Benchmark for C6H5N3OS (P21)

Volume
- lab: 10.86 Å³/atom (diffraction)
- calculated, r2SCAN+D3(BJ): 10.2 Å³/atom
- calculated, rVV10: 10.2 Å³/atom
- calculated, PET-MAD-S 1.6+D3(BJ) (machine-learned potential): 10.26 Å³/atom
- calculated, r2SCAN+rVV10: 10.04 Å³/atom
- calculated, PBEsol+D3(BJ): 9.678 Å³/atom